Computed values

* O12Sb4Tl3 in R-3, rhombohedral: DFT-r2SCAN computed electronic band gap 0.00 eV
* scheelite-type AsO4Pr: DFT-HSE06 (remark: 4f levels left out) computed electronic band gap 6.42 eV
* Cs2O7PbTa2 in Fmm2, orthorhombic: an optimally tuned hybrid with spin-orbit coupling computed electronic band gap 4.51 eV
* Ca3Mg5O16Si4 in Pm, monoclinic: DD-r²SCANH computed electronic band gap 8.65 eV
* AgBr2Cs in Cmcm, orthorhombic: DD-r²SCANH with spin-orbit coupling computed electronic band gap 4.65 eV
* Br4In2OTi in P4mm, tetragonal: DFT-r2SCAN computed electronic band gap 1.12 eV
* AsLiO2 in C2/c, monoclinic: DFT-HSE06 computed electronic band gap 5.13 eV
* F4Lu2O2Sr in P2_1/c, monoclinic: r²SCAN+rVV10 computed electronic band gap 5.12 eV
* Li2MgSnSe4 in I-42m: DFT-HSE06 computed electronic band gap 2.52 eV; vs experimental value: Li2MgSnSe4 (orthorhombic diamond-like, Pmn21): band gap = 2.62 eV (powder, 300 K, UV-vis-NIR diffuse reflectance)
* Cs2PtSn in Cmcm: DFT-r2SCAN computed electronic band gap 0.00 eV
* BaPt2Rb2Te4 in Immm, orthorhombic: DFT-HSE06 computed electronic band gap 0.72 eV
* Li5LuNd4S8Se2 in P1, triclinic: DFT-HSE06 (remark: 4f levels left out) computed electronic band gap 3.25 eV
* OSSrZn in P6_3mc, hexagonal: r²SCANh computed electronic band gap 3.83 eV
* K2Ni3O4 in R-3m, rhombohedral: DFT-r2SCAN computed electronic band gap 1.16 eV
* CrMnNaO4 in Imma, orthorhombic: DFT-PBE computed electronic band gap 0.59 eV
* CdF6MgTl2 in P4/mmm, tetragonal: DFT-HSE06 computed electronic band gap 5.10 eV
* AgAuSe2 in C2/m: DFT-HSE06 computed electronic band gap 0.00 eV
* AuHfRh in P4/nmm, tetragonal: DFT-r2SCAN computed electronic band gap 0.00 eV
* Tl2LaLuO4 in P2/m: DFT-HSE06 computed electronic band gap 2.00 eV
* CaP2Zn2 in P-3m1, trigonal: DD-RSH-CAM with spin-orbit coupling computed electronic band gap 1.58 eV
* NaPZn in P4/nmm, tetragonal: DD-RSH-CAM with spin-orbit coupling computed electronic band gap 2.14 eV
* TlMn3O6 in Cm: DFT-HSE06 computed electronic band gap 2.05 eV
* BrLuO in P4/nmm, tetragonal: DFT-HSE06 computed electronic band gap 5.58 eV
* BaC2MnO6 in P6_3/m, hexagonal: r²SCAN+rVV10 computed electronic band gap 3.06 eV